DFT results

| Compound | Symmetry | Case | Functional | Remark | Result | experiment |
|---|---|---|---|---|---|---|
| GaInN<sub>2</sub> | P3m1 | +1% strain along the [0001] axis, no transverse cell relaxation | DFT (PBEsol) | - | calculated smallest direct gap 0.145 eV | In0.5Ga0.5N (alloy, wurtzite, P63mc): band gap 1.75 eV (film, 295 K, optical absorption) |
| Ni<sub>4</sub>SiGe<sub>3</sub> | Pm | pressurized to 3 GPa | DFT (PBE) | - | calculated band gap 0.00 eV | - |
| IrRuSr<sub>4</sub>O<sub>8</sub> | C2/m | - | SevenNet-0 (machine-learned potential) | - | lowest optical phonon at the zone centre (negative if imaginary) 39.51 cm⁻¹ | - |
| NbTaO<sub>4</sub> | Cmmm | pressurized to 10 GPa | r2SCAN meta-GGA | - | density of states within about 0.2 eV of the Fermi level 0.432 states/eV per atom | - |
| Ru<sub>2</sub>NbTa | P4/mmm | under biaxial strain of +0.8% in the (001) plane | DFT (PBEsol) | - | volume 15.6 Å³ per atom | - |
| Al<sub>2</sub>InN<sub>3</sub> | Cmc2<sub>1</sub> | - | DFT (PBEsol) | - | density 4.910 g/cm³; mean distance to the nearest neighbour 1.937 Å; lattice constant a 9.760 Å; lattice constant b 5.611 Å; lattice constant c 5.207 Å; mean distance from the Al site to its 4 nearest neighbours 1.896 Å | - |
| YLaS<sub>3</sub> | P3m1 | - | HSE06@PBE | - | calculated smallest direct gap 3.155 eV | YLaS3 (P21/m): band gap 2.0 eV (at an unstated temperature) |
| NiRu2Zn | P4/mmm | - | DFT (PBEsol) | without LO-TO splitting | highest zone-center phonon 267 cm⁻¹ | - |
| WTaS<sub>2</sub>Se<sub>2</sub> | P-6m2 | under biaxial strain of +1.5% in the (0001) plane | optB88-vdW | - | volume 21.1 Å³ per atom | - |
| Ni<sub>6</sub>FeMn | P4/mmm | - | DFT-LDA | - | density of states within about 0.2 eV of the Fermi level 0.891 states/eV per atom; spin polarisation near the Fermi level -17.19 %; largest spin moment on one atom 2.914 μB | - |
| Pd3Ag3Sn2 | Pmm2 | on the lattice of Ni3Ag3Sn2 | DFT-LDA | - | density of states within about 0.2 eV of the Fermi level 0.332 states/eV per atom | - |
| HfZrTi4N6 | C2/m | +1.6% uniaxial strain along [001] | r2SCAN meta-GGA | - | volume 10.4 Å³ per atom | - |
| Ge<sub>3</sub>Si<sub>3</sub>N<sub>8</sub> | R3 | under biaxial strain of +1% in the (0001) plane, other dimensions fixed | DFT (PBE) | - | calculated band gap 2.56 eV | - |
| AgLiF<sub>2</sub> | Cm | - | DFT (PBEsol) | - | formation energy -1.89 eV per atom | - |
| FeCoPdNi | Pmmm | - | DFT (PBEsol) | - | magnetic moment 1.38 μB per atom | Fe0.25Co0.25Ni0.25Pd0.25 (alloy, Fm-3m): saturation moment per atom 1.458 μB (50 K, isothermal magnetization curve) |
| rock-salt RbI | Fm-3m | - | DFT (PBE) | - | static dielectric constant 5.7 | static permittivity 5 (NaCl type) |